Simulation summary

Crystal & Symmetry & Theory & Remark & K/G & P-wave velocity VP [km s⁻¹] & S-wave velocity VS [km s⁻¹] & Average speed of sound [km s⁻¹] & Debye temp. [K] & Lower limit of lattice thermal conductivity [W m-1 K-1] & measured \\
\hline
titanium copper telluride (Ti6CuTe2) & P-62m & DFT (r2SCAN) & metallic, and in good metals electrons carry most of the heat & 1.95 & 5.74 & 3.17 & 3.53 & 404 & 0.99 & - \\
elemental silicon-III & - & DFT (r2SCAN) & metallic, and in good metals electrons carry most of the heat & 1.24 & 8.66 & 5.40 & 5.95 & 671 & 1.6 & Debye temperature 517 K (polycrystal, calorimetric, low-temperature heat capacity); Si (Fd-3m): longitudinal speed of sound 8.95 km/s (298 K, isotropic average from elastic moduli), transverse speed of sound 5.32 km/s (298 K, quasi-isotropic) \\
Sr3Ga8Al3 intermetallic & Immm & DFT (r2SCAN) & metallic, and in good metals electrons carry most of the heat & 2.13 & 4.19 & 2.25 & 2.52 & 272 & 0.64 & - \\
RhPdZnIn intermetallic & Pmmm & DFT (r2SCAN) & metallic, and in good metals electrons carry most of the heat & 2.52 & 4.86 & 2.48 & 2.77 & 333 & 0.89 & - \\
copper gallium chromium telluride (CuGaCr4Te8) & F-43m & r²SCAN+rVV10 & metallic, and in good metals electrons carry most of the heat & 2.18 & 3.96 & 2.11 & 2.36 & 238 & 0.52 & - \\
Ca3Au2Ga4 intermetallic & C2/m & DFT (r2SCAN) & metallic, and in good metals electrons carry most of the heat & 1.71 & 3.97 & 2.28 & 2.53 & 271 & 0.61 & - \\
HfTiRh2 & P4/mmm & DFT (r2SCAN) & metallic, and in good metals electrons carry most of the heat & 4.48 & 4.74 & 1.96 & 2.22 & 263 & 0.76 & - \\
Ta3V2Mo3 intermetallic & Immm & DFT (r2SCAN) & metallic, and in good metals electrons carry most of the heat & 2.61 & 5.28 & 2.66 & 2.98 & 353 & 0.93 & - \\